Calculated properties

## monoclinic Rb₃SeS₄ in C2, no. 5
r2SCAN+rVV10 results
D_calc: 3.23 g cm⁻³
signed distance to the hull of all other phases (positive above): 64 meV/atom
cohesive energy: 3.05 eV atom⁻¹

## monoclinic KMg₂ScO₄ in P2/m, no. 10
r2SCAN+rVV10 results
enthalpy of formation: -3.02 eV atom⁻¹

## VW in Imma, (114) surface
r2SCAN results
E_surf: 3.44 J/m2

## trigonal GeW₂Se₄S in P3m1, no. 156
r2SCAN results
D_calc: 7.28 g cm⁻³
signed distance to the hull of all other phases (positive above): 70 meV/atom
cohesive energy: 4.61 eV atom⁻¹

## orthorhombic SrTiO₂F in Pnma, no. 62
r2SCAN results
volume per atom: 12.8 Å³/atom

## monoclinic Ba₃YIn₂O₄ in P2₁/m, no. 11
PBEsol results
volume per atom: 22.2 Å³/atom

## tetragonal Nd₃Ge₂Si₄N₁₁ in P4bm, no. 100
r2SCAN results
D_calc: 5.42 g cm⁻³
signed distance to the hull of all other phases (positive above): 17 meV/atom

## Zr2MoC3 in P63/mmc, (10-13) surface
r2SCAN results
E_surf: 2.61 J/m2

## tetragonal CaAu₂O₂ in I4₁/amd, no. 141
r2SCAN+rVV10 results
volume per atom: 16.0 Å³/atom

## MoO3 in P63
r2SCAN+U results
D_calc: 3.99 g cm⁻³
signed distance to the hull of all other phases (positive above): 8 meV/atom
measured: MoO3 (Pnma): density 4.7 g/cm³ (298 K)

## orthorhombic LaB₂C in Pbam, no. 55
r2SCAN results
incompressibility: 158 GPa

## hexagonal Y₅Ge₃(0001) surface in P6₃/mcm, no. 193
r2SCAN results
remark: on (0001), next to Y
adsorption energy ΔE_ads of H₂ dissociated into neighboring fragments, calculated with r2SCAN: -2.32 eV

## triclinic ReTe₂ in P1̄, no. 2
rev-vdW-DF2 results
calculated bandgap: 0.34 eV

## trigonal BaZnS₂(022̄1) surface in P3₁21, no. 152
r2SCAN results
E_surf: 0.53 J/m2

## ScAl7P8 in P3m1
r2SCAN results
D_calc: 2.35 g cm⁻³
signed distance to the hull of all other phases (positive above): 101 meV/atom
cohesive energy: 4.28 eV atom⁻¹

## Cs2BiInS4 in P2/c
r2SCAN+rVV10 results
incompressibility: 46 GPa

## paraguanajuatite (Bi₂Se₃)
rev-vdW-DF2 results
total magnetic moment per atom: 0.00 μB/atom

## tetragonal Cs₂K₂Mg₃F₁₀ in I4/mmm, no. 139
r2SCAN results
D_calc: 3.96 g cm⁻³
signed distance to the hull of all other phases (positive above): 8 meV/atom
cohesive energy: 4.47 eV atom⁻¹

## CuIr15O36 in P2/m
r2SCAN results
maximum atomic magnetic moment μ_max: 0.63 Bohr magnetons
μ_0M_s: 0.08 T
magnitude of the spin polarization at the Fermi level: 16 %

## rhombohedral HgTiO₃ in R3̄c, no. 167
r2SCAN results
incompressibility: 205 GPa

## monoclinic NaLiAl₂TiSi₃O₁₂ in P2₁, no. 4
r2SCAN results
rigidity modulus: 32 GPa
E: 83 GPa

## rhombohedral KLaTeSe in R3m, no. 160
the study of doping limits (r2SCAN+rVV10, against HSE06's band edges) results
p-type doping limit above the VBM: 0.41 eV
n-type doping limit below the conduction band minimum: -0.26 eV
higher of the two doping limits, each measured into the gap from its band edge: 0.41 eV

## orthorhombic CoSbSe in Pbca, no. 61
r2SCAN+rVV10 results
incompressibility: 117 GPa

## tetragonal BaSr₂Ti₂O₇ in I4/mmm, no. 139, put: La, on: Sr, density: saturated, kelvin: 300, level: hse06-edges
py-sc-fermi, on r2SCAN's energies with HSE06's band edges results
remark: or more
log10 of the dissolved donor concentration in cm⁻³: 20.8

## trirutile Al₂TeO₆(110) surface
r2SCAN+rVV10 results
E_surf: 1.82 J/m2

## tetragonal Ni₄FeO₅ in I4/m, no. 87
r2SCAN+U results
enthalpy of formation: -1.27 eV atom⁻¹

## trigonal Hf₃Zr₃W₄N₆S₈Br₄F₂ in P3, no. 143
r2SCAN results
enthalpy of formation: -1.67 eV atom⁻¹

## RuNb8O9 in Pmmm
r2SCAN results
remark: the magnetic order is undecided
maximum atomic magnetic moment μ_max: 0.13 Bohr magnetons
μ_0M_s: 0.01 T
magnitude of the spin polarization at the Fermi level: 5 %
energy advantage of parallel spin alignment over the best alternative arrangement: 2.4 meV per magnetic atom

## karrooite (MgTi₂O₅)
r2SCAN results
αV/3 at 300 K (r2SCAN, full QHA): 7.5 ppm/°C
proportion of the positive part of the thermal expansion coefficient α at 300 K cancelled by phonons with Grüneisen parameter γ < 0, from the r2SCAN functional: 5 %
lowest principal thermal expansivity at 300 K from r²SCAN: 3.2 ppm/°C
r2SCAN linear thermal expansion coefficient (LTEC) along the direction of maximum expansion at 300 K: 11.0 ppm/°C
measured: linear thermal expansion coefficient 10 10⁻⁶/K (polycrystal, 99.9% dense, 323 to 1273 K, thermomechanical analysis)

## Ga3CrO6 in P-4m2
r2SCAN+U results
volume per atom: 10.5 Å³/atom

## rhombohedral MgIn₁₀Se₈S₈ in R3̄m, no. 166
r2SCAN results
total magnetic moment per atom: 0.00 μB/atom

## La4Os in I41/amd
LDA results
D_calc: 7.83 g cm⁻³
signed distance to the hull of all other phases (positive above): 16 meV/atom
density of states at the Fermi level: 1.22 per eV per atom